* orthorhombic KScZr2O6 (Amm2, orthorhombic): DFT-r2SCAN calculated band gap 3.9 eV
* β-Ta (P42/mnm), -2% uniaxial strain along [001]: DFT-PBEsol calculated band gap 0.0 eV [experimental value: unstrained Ta (Im-3m): band gap = 0 eV (a metal, no gap)]
* monoclinic CdSnSi2O6 (C2/c, monoclinic): optB88-vdW calculated band gap 3.0 eV
* trigonal ordered Ga0.5Al0.5N (P3m1, trigonal), ε_biax = -3% in the (0001) plane: PBE+D3(BJ) calculated band gap 2.5 eV
* tetragonal BaSr2Ru3O9 (P4/mmm, tetragonal), ε_biax = -1.6% in the (100) plane: DFT-PBEsol calculated band gap 0.0 eV
* alpha-Sn2P2O7 (P21/c), -1.5% biaxial strain in the (001) plane: DFT (LDA) calculated band gap 3.2 eV
* hexagonal Co5Cu (P-62m, hexagonal), ε_[1-100] = +2.4%, uniaxial: vdW-DF2 calculated band gap 0.0 eV
* orthorhombic ordered Sn0.5Si0.5O2 (Pmmm, orthorhombic): HSE06@PBE calculated band gap 3.7 eV